In experiments on AlPO4 (P3121), the volume is 12.86 Å³/atom (diffraction). Calculations on AlPO4 (Cmcm) with PET-OMAD-S (machine-learned potential) yield a cell volume per atom of 9.7 Å³/atom.
When unstrained BaAgP (P63/mmc) is measured, the volume is 25.76 Å³/atom (diffraction). Calculations on hexagonal BaAgP (barium silver phosphide) (#187) (uniaxial [0001] strain of -4.5%) with DFT-HSE06 yield a cell volume per atom of 25.4 Å³/atom.
With PET-OMAD-S+D3(BJ) (machine-learned potential), we obtain for orthorhombic C$_{3}$S$_{2}$ (#64) (external pressure of 0.5 GPa) (remark: doubtful: it relaxed to a cell whose proportions differ from the given one's by over 8%) a cell volume per atom of 17.1 Å³/atom.
Calculations on Ir3Au (Cmmm) with r²SCAN+SOC yield a cell volume per atom of 14.9 Å³/atom.